First-principles data

Compound, Symmetry, System, experiment, Theory, Remark, Result
EuPtGe3, I4mm, -, -, DFT (r2SCAN), -, density of states within about 0.2 eV of the Fermi level 0.569 states/eV per atom; spin polarisation near the Fermi level 46.45 %; largest spin moment on one atom 6.469 μB
D022 NbAl3, -, -, -, DFT (r2SCAN), -, density of states within about 0.2 eV of the Fermi level 0.139 states/eV per atom
Fe4Ni3, I4/mmm, under uniaxial strain of -2.4% in the [001] direction, -, DFT-PBEsol, -, "largest spin moment on one atom 2.387 μB; energy relative to the unstrained cell 4.624 meV/atom; uniaxial stress, positive in tension -5.243 GPa"
HfZr3Pb2As2, P-6m2, -, -, rev-vdW-DF2, -, calculated band gap 0.00 eV
FeCo2Pt5, Imma, -, -, PBEsol+DMFT, -, largest lasting moment of a d shell in the paramagnet 2.807 μB; largest instantaneous moment of a d shell 2.971 μB
Co2B, P6_3/mmc, at the lattice parameters of Pt2B, -, DFT (r2SCAN), -, density of states within about 0.2 eV of the Fermi level 0.703 states/eV per atom; spin polarisation near the Fermi level -49.84 %; elastic constant C11 -183.4 GPa; elastic constant C12 112.3 GPa; elastic constant C13 -45.50 GPa; elastic constant C33 -85.37 GPa
D1a TiCu4, -, "(001) biaxial strain, ε = +4.5%", -, EAM (force field), -, "energy relative to the unstrained cell 2.341 meV/atom; mean in-plane stress, positive in tension -0.136 GPa"
NiCoSn8, C222, at the lattice parameters of NiAuSn8, -, DFT-PBEsol, -, density of states within about 0.2 eV of the Fermi level 0.516 states/eV per atom
MnCo2Al3, I4/mmm, -, -, DFT (r2SCAN), doubtful, density of states within about 0.4 eV of the Fermi level 0.437 states/eV per atom; spin polarisation near the Fermi level -30.79 %; largest spin moment on one atom 2.839 μB
HgAsP, R3m, -, -, OFR2, -, energy of formation 0.06 eV/atom
Cs2BaPb2Te4, C2/m, shear strain of +3.6% between the [001] and [010] directions, -, hybrid DFT (HSE06), -, mean distance to the nearest neighbour 3.237 Å; shortest distance from Ba to its first shell of neighbours 3.472 Å; longest distance from Ba to its first shell of neighbours 3.525 Å
Al4SiO4, Cmc21, -, -, DFT (r2SCAN), doubtful, hole mass (harmonic mean over directions) 4.415 m_e
Co3Ni2Si5, P4/mmm, -, -, PET-OMat-S (machine-learned potential), without LO-TO splitting, top optical phonon 361 cm-1
Hf2SnS3Se3, P3m1, -, -, DFT (LDA), doubtful: it includes the strain energy of another functional's geometry, energy of formation -1.19 eV/atom
LaFeO3, R-3c, spin-parallel state, "LaFeO3 (orthorhombic perovskite, Pnma): ordered moment = 4.6 μB (for Fe)", DFT-PBEsol, -, density of states within about 0.4 eV of the Fermi level 0.551 states/eV per atom; spin polarisation near the Fermi level -63.32 %; largest spin moment on one atom 2.359 μB
TlSbTe2, R-3m, under 1.5 GPa, -, SCAN0, -, calculated smallest direct gap 0.742 eV
Ta4Ir5As5, I-4, -, -, DFT (r2SCAN), -, mean electron mass 0.31 m_e
Pt2NiPdO8, P-1, -, -, r²SCAN+rVV10, -, energy of formation -0.63 eV/atom
Mn7Si, Fm-3m, -, -, PET-OMat-S (machine-learned potential), without LO-TO splitting, top optical phonon 359 cm-1
Heusler Co2FeIn, Fm-3m, -, -, hybrid DFT (HSE06), -, bulk modulus 110 GPa
LaZr2Ir2, I4/mmm, -, -, PET-OMat-S (machine-learned potential), without LO-TO splitting, top optical phonon 223 cm-1
RbAg2AuSe2, C2/m, -, -, hybrid DFT (HSE06), -, calculated smallest direct gap 2.847 eV; hole mass (harmonic mean over directions) 0.585 m_e
SrAg2S2, I4_1/amd, under uniaxial strain of +1.5% in the [100] direction, -, DFT (r2SCAN), -, "hole mass (harmonic mean over directions) 0.521 m_e; energy relative to the unstrained cell 0.829 meV/atom; uniaxial stress, positive in tension 0.806 GPa"
Pd5AgSe, P4/mmm, -, -, DFT (r2SCAN), -, volume 16.2 Å³/atom